Calculated properties

Formula	Space group	System	Method	Remark	Result	lab value
BeCdHg3Te5	P1	-	PET-OMat-S (machine-learned potential)	-	Hill-averaged shear modulus G_H 16.41 GPa; isotropic Young's modulus in the Voigt–Reuss–Hill (VRH) scheme 42.85 GPa; largest normal-mode wavenumber at the simulation cell's Brillouin-zone center 398.6 cm-1; energy of mixing ΔE_mix (reference states: BeCd4Te5 and BeHg4Te5, both in space group I-4) 1.866 meV atom⁻¹; ν (Hill average) 0.306; polycrystalline longitudinal sound velocity 2.939 km s⁻¹	-
YMn2Ga2C	P4/mmm	under uniaxial strain of -2% in the [100] direction	r2SCAN meta-GGA	-	c-axis lattice parameter 5.574 Å; theoretical density 6.545 g/cc; average nearest-neighbor distance ⟨d_NN⟩ 2.271 Å; minimum first-shell coordination distance d_min of Y 2.787 Å; longest center-to-vertex distance in the Y coordination polyhedron 3.443 Å; average Poisson strain 0.535 %	-
ordered Sc0.4In0.2Al0.4N	R-3m	pressurized to 12 GPa	r2SCAN meta-GGA	-	V/N 9.9 Å^3/atom	-
ZnZrRh	P4/nmm	-	r2SCAN meta-GGA	-	cell parameter a 3.261 Å; c-axis lattice parameter 9.247 Å; theoretical density 8.767 g/cc; average nearest-neighbor distance ⟨d_NN⟩ 2.693 Å; average nearest-neighbor distance around Zn (CN = 14) 2.860 Å	-
FeSc3N	Pm-3m	-	DFT (PBEsol)	-	bulk modulus K 111 GPa	-
chalcopyrite AISe	-	-	PET-OMAD-S (machine-learned potential)	without LO-TO splitting	highest Γ-point phonon frequency 202 cm-1	highest zone-centre phonon = 219 cm⁻¹ (single crystal, polarised far-infrared reflectivity at room temperature)
AlPGeS	P3m1	with the lattice vectors of AlPSiS	DD-RSH-CAM	-	calculated electronic band gap 1.89 eV	-
InGa3P3As	R3m	-0.5% biaxial strain in the (0001) plane	HSE06 hybrid DFT	without LO-TO splitting	highest Γ-point phonon frequency 376 cm-1	-
Zr4IrCu	Cmmm	-	rMS-RPBEl	-	V/N 19.3 Å^3/atom	-
Cs2KMoBrF5	I4mm	+3% biaxial strain in the (001) plane	HSE06 hybrid DFT	-	(001) out-of-plane strain -2.687 %	-
TaCu	Pnma	-	r2SCAN meta-GGA	-	DOS within ~0.2 eV of E_F 0.614 states/eV per atom	-
TaWSi2C4	P3m1	-	DFT (PBEsol)	-	elastic modulus C33 456.9 GPa; elastic modulus C44 52.69 GPa; ν (Hill average) 0.325; polycrystalline longitudinal sound velocity 6.457 km s⁻¹; v_t (polycrystal) 3.291 km s⁻¹; Θ_D (elastic) 482.2 K	-
ilmenite-type MnSnO3	R-3	-	PBEsol+SOC	not the ground state	maximum spin magnetic moment on a single atom 4.458 Bohr magnetons; highest atom-resolved orbital moment m_L in absolute value 0.000 Bohr magnetons	-
RbRuO3	R-3m	-	rMS-RPBEl	doubtful: it includes the strain energy of another functional's geometry	formation enthalpy -1.02 eV per atom	-
MgCdSeS	P1	-	DFT (PBEsol)	-	frequency of the lowest Γ-point optical mode (negative values denote imaginary frequencies) 38.73 cm-1	-
ordered RuRh2In2.5Ga0.5	I4mm	under uniaxial strain of +2% in the [110] direction	DFT (PBEsol)	-	DOS within ~0.4 eV of E_F 0.437 states/eV per atom; total energy per atom referenced to zero strain 2.731 meV atom⁻¹; axial stress under uniaxial loading (tensile positive) 2.726 GPa	-
YRu2Sb2	I4/mmm	-	MS-PBEl	-	calculated electronic band gap 0.00 eV	-
SnTiF6	Fm-3m	with the lattice vectors of SnHfF6	DSH	-	calculated electronic band gap 7.48 eV	-
Al4PAs3	R3m	-	HSE06 hybrid DFT	-	calculated electronic band gap 2.08 eV	-
rocksalt zinc monosulfide	-	-	HSE06 hybrid DFT	-	calculated electronic band gap 0.73 eV	ZnS (β (cubic)): band gap = 3.6 eV (direct)
SiSe2 (silicon(IV) selenide)	P2_1/c	-	DSH	-	calculated electronic band gap 3.97 eV	SiSe2 (phase not stated): band gap = 2.4 eV
YCuAu4	R3m	-	r2SCAN-L	-	DOS within ~0.2 eV of E_F 0.544 states/eV per atom	-
KAgZn3S4	Cm	-	DFT (PBEsol)	-	largest normal-mode wavenumber at the simulation cell's Brillouin-zone center 344.1 cm-1	-
Mg2Zn2S3Te	Amm2	at 1 GPa	DFT (PBEsol)	-	V/N 22.7 Å^3/atom	-
hexagonal lanthanum sesquioxide	P-3m1	under uniaxial strain of +3% in the [11-20] direction	DFT (PBEsol)	-	total energy per atom referenced to zero strain 4.005 meV atom⁻¹; axial stress under uniaxial loading (tensile positive) 2.701 GPa	-
LiTaRuPb	F-43m	-	DFT-LDA	-	V/N 15.6 Å^3/atom	-
Sr2Mn2OSe2F2	I4/mmm	-	SevenNet-l3i5 (machine-learned potential)	-	Hill-averaged shear modulus G_H 27.29 GPa; isotropic Young's modulus in the Voigt–Reuss–Hill (VRH) scheme 71.72 GPa; ν (Hill average) 0.314; polycrystalline longitudinal sound velocity 4.562 km s⁻¹; v_t (polycrystal) 2.376 km s⁻¹; Θ_D (elastic) 296.8 K	-
InGa3TiSb5	R3m	-	TASK	-	DOS within ~0.2 eV of E_F 0.208 states/eV per atom; spin polarization near the Fermi level 91.56 %; maximum spin magnetic moment on a single atom 1.089 Bohr magnetons	-
LuBiV2O8	I-4m2	-	DFT-LDA	-	V/N 12.9 Å^3/atom	-
BaMnSO	P21/m	-1% biaxial strain in the (010) plane	r2SCAN+rVV10	-	total magnetic moment per atom 0.00 μ_B/atom	-
CaMgAl	Imma	-	DFT (PBEsol)	-	polycrystalline longitudinal sound velocity 6.258 km s⁻¹; v_t (polycrystal) 3.774 km s⁻¹; Θ_D (elastic) 431.7 K	-
VInPF6	P3	-	mBJ	doubtful	electron band mass 2.26 m_e	-